Simulation summary

revTPSS predicts that Ac2 Hf1 N2 Se2 in I4/mmm (lattice parameters set to Ac2HfN2S2 values) has a theoretical direct band gap of 0.957 eV.
GGA-PBEsol gives Y6IrSe12 in R-3 an average volume per atom of 25.2 Å³ per atom.
r²SCAN+rVV10 gives C24H15F6O8PS8 in P-1 an average volume per atom of 11.0 Å³ per atom.
r²SCAN predicts that Fe2 Hf3 Ni1 in I4/mmm has a N(E) within ~0.4 eV of EF of 0.652 states/eV per atom.
MS-B86bl predicts that YNiGe2 in Cmcm (+3% biaxial strain in the (010) plane) has a N(E) within ~0.2 eV of EF of 0.397 states/eV per atom.
PET-MAD-S 1.6 (machine-learned potential) predicts that Sn6Ge5C in P3m1 has a lowest Γ-point phonon frequency excluding acoustic modes (imaginary reported as negative) of 24.53 1/cm.
GGA-PBEsol predicts that Cr1 N2 Ta2 W1 in P21/m has an average volume per atom of 11.6 Å³ per atom.
In the lab, CuInTe2 (I-42d) shows a band gap of 0.95 eV. PBEsol+D3(BJ) gives CuInTe2 in I-42d a theoretical band gap Eg of 0.15 eV.
SevenNet-l3i5 (machine-learned potential) gives Cu2 Lu1 O4 in I41/a (uniaxial [001] strain of +1%) an average volume per atom of 10.7 Å³ per atom.
HSE06 predicts that Ca2ZnSeO6 in R3 (on the lattice of Ca2ZnWO6) has a theoretical direct band gap of 2.877 eV.
GGA-PBEsol predicts that WNb2Ge2Si4 in C2/m (+2% uniaxial strain along [001]) has a theoretical band gap Eg of 0.00 eV.
HSE03 predicts that P1 Sn1 Te2 Y4 in Imma has an average volume per atom of 27.9 Å³ per atom.
PET-OMat-S (machine-learned potential) gives Ge1 Mg2 P4 Si1 in I-4 a lowest Γ-point phonon frequency excluding acoustic modes (imaginary reported as negative) of 113.9 1/cm.
HSE06 gives BaCo2Si in P63/mmc a magnetic moment per atom of 0.95 Bohr magnetons per atom.
r²SCAN gives B1 C1 Co1 Sc1 in Pm (Pm chemical order, 100% hetero-pairs) a N(E) within ~0.4 eV of EF of 0.573 states/eV per atom and a ΔE vs. Pmm2 order of -47.67 meV per atom.
AM05 gives ScZn3AlO6 in R3m an electron band mass of 0.33 m_e.
r²SCAN predicts that Al6 Cu1 Ni3 in P3m1 (+2.25% [1-100]/[0001] shear strain) has a N(E) within ~0.2 eV of EF of 0.223 states/eV per atom, a strain energy of 2.088 meV per atom and a shearing stress (τ) of 2.171 GPa.
WC predicts that Ag3 Pt1 in P63/mmc (starting from the Cmcm structure) has a N(E) within ~0.2 eV of EF of 0.301 states/eV per atom.
PET-OMat-S (machine-learned potential) predicts that a sheet of Mg1 S1 Se1 Sn1 (biaxial in-plane strain ε = +0.75%) (remark: without LO-TO splitting) has a top zone-centre optical mode of 411 1/cm.
WC predicts that barium platinate in P63/mmc has a theoretical direct band gap of 1.869 eV.
GFN1-xTB (tight binding) predicts that As1 B3 P2 in Pmm2 (at a pressure of 4 GPa) has a theoretical band gap Eg of 1.72 eV.
MACE-MPA-0 (machine-learned potential) predicts that D022 vanadium trialuminide has an average volume per atom of 14.2 Å³ per atom.
SevenNet-l3i5 (machine-learned potential) gives Al6 Co1 Rh5 in Cmmm (remark: without LO-TO splitting) a top zone-centre optical mode of 392 1/cm.
SevenNet-l3i5 (machine-learned potential) predicts that Mn1 Pd2 Pt1 in P4/mmm has a C44 of 88.75 GPa, a polycrystalline Poisson's ratio ν (Hill average) of 0.322, a longitudinal wave velocity of the polycrystalline aggregate of 4.515 km/s, a vt (polycrystal) of 2.311 km/s and an elastic Debye temperature θD of 311.3 K.